{"formula": "InP", "sg": "P-6m2", "expt.": "InP (F-43m): volume 25.41 Å³/atom (diffraction)", "xc": "PET-OMAD-S (machine-learned potential)", "volume per atom [Å³/atom]": 21.1}